PET-OMAD-S (machine-learned potential) gives SbAlP2 in P-4m2 (at 2 GPa) a cell volume per atom of 23.3 Å^3/atom.

vdW-DF-C09 gives Ag2Cu5 in I4/mmm (initialized in the I4/mmm phase) (remark: doubtful: it includes the strain energy of another functional's geometry) a formation energy of 0.06 eV atom⁻¹.

GGA-PBEsol gives Ru3Rh2NiAl2 in P4/mmm a formation energy of -0.24 eV atom⁻¹.

PET-OMAD-S (machine-learned potential) gives ReSTe in F-43m (+3% uniaxial strain along [110]) an E_strain of 6.377 meV per atom and a stress along the uniaxial loading direction (positive for tension) of 3.079 GPa.

SOGGA gives Ge2STe3 in P-3m1 (keeping the Hf2STe3 lattice) an electronic DOS in a window of about ±0.4 eV centered on the Fermi energy of 0.611 states/eV per atom.

PBEsol+DMFT gives Fe2CoPt3 in Cmmm (under 20 GPa pressure) a largest persistent d-electron local moment in the paramagnet of 2.504 μB and a largest instantaneous d-shell moment m_inst of 2.763 μB.

r2SCAN+SOC predicts that Zr3W2 in I4/mmm (keeping the Ta3W2 lattice) has an electronic DOS in a window of about ±0.2 eV centered on the Fermi energy of 1.337 states/eV per atom.

GGA-PBEsol gives CaGe2P2 in R-3m (-1.6% (0001) biaxial strain) a cell volume per atom of 19.7 Å^3/atom.

GGA-PBEsol predicts that orthorhombic perovskite magnesium metagermanate has a formation energy of -2.18 eV atom⁻¹. Experimentally, MgGeO3 (phase not stated) has a formation enthalpy of -1208.3 kJ/mol, or -2.5046 eV/atom (298 K).

vdW-DF predicts that 1T-titanium diselenide in P-3m1 (-0.75% axial strain in the [1-100] direction) has a calculated energy band gap of 0.00 eV. In experiments on unstrained TiSe2 (P-3m1), the band gap is 0.07 eV.

GGA-PBEsol gives PuPd2Si2 in I4/mmm an electronic DOS in a window of about ±0.4 eV centered on the Fermi energy of 1.683 states/eV per atom.

vdW-DF-cx gives Mg5Y in P4/mmm a R at 589 nm of 74.24 %, an index of refraction at 589 nm of 2.218, an imaginary part of the refractive index at 589 nm of 4.907, an index of refraction at 193 nm of 0.319 and an imaginary part of the refractive index at 193 nm of 1.416.

r²SCAN predicts that LuBi3Mo4N12 in C2 has a cell volume per atom of 15.6 Å^3/atom.

MS2 predicts that MnPdGa2 in P4/mmm (remark: not the ground state) has an electronic DOS in a window of about ±0.2 eV centered on the Fermi energy of 0.354 states/eV per atom, a mean Fermi velocity ⟨vF⟩ of 5.139 10⁵ m/s, a spin polarisation of the electronic states near the Fermi level of -30.36 % and a largest local magnetic moment (spin contribution) of 2.379 μB.

GGA-PBEsol predicts that strontium peroxide in Pnma (-0.8% (001) biaxial strain) has a median optical excitation energy of 9.649 eV, an E_strain of 0.736 meV per atom and an average in-plane stress (tensile positive) of -0.737 GPa.

OFR2 predicts that HfV2N in P4/nmm has a formation energy of -1.01 eV atom⁻¹.

SevenNet-l3i5 (machine-learned potential) predicts that MgAgZn2Se4 in Ama2 has a formation energy of -0.60 eV atom⁻¹.

PBEsol+SOC gives CsKUBr6 in F-43m (+1.5% (111) biaxial strain) a largest local magnetic moment (spin contribution) of 1.646 μB and a maximum on-site orbital magnetic moment (absolute value) of 3.026 μB.

LDA predicts that Mg4RuCu3 in P4/mmm (remark: doubtful: it includes the strain energy of another functional's geometry) has a formation energy of 0.04 eV atom⁻¹.

r2SCAN+D3(BJ) predicts that Y2OS2 in P4/nmm has a density ρ of 4.213 g/cm3, a ⟨dNN⟩ of 2.436 angstrom, a unit-cell edge length a of 3.847 angstrom, a unit-cell parameter c of 13.73 angstrom and an average Y-site bond length (first coordination sphere) of 2.494 angstrom.

r²SCAN gives copper germanium telluride in Cc a cell volume per atom of 26.8 Å^3/atom.

HSEsol predicts that In4AlP4Sb in Imm2 (under 2 GPa pressure) has a calculated energy band gap of 1.07 eV.

r²SCAN gives GaAl4N2P3 in I-4m2 a unit-cell edge length a of 3.577 angstrom, a unit-cell parameter c of 24.57 angstrom, a density ρ of 3.154 g/cm3 and a ⟨dNN⟩ of 2.120 angstrom.

HSE06 predicts that LuPd3B in Pm-3m has an electronic DOS in a window of about ±0.2 eV centered on the Fermi energy of 0.431 states/eV per atom.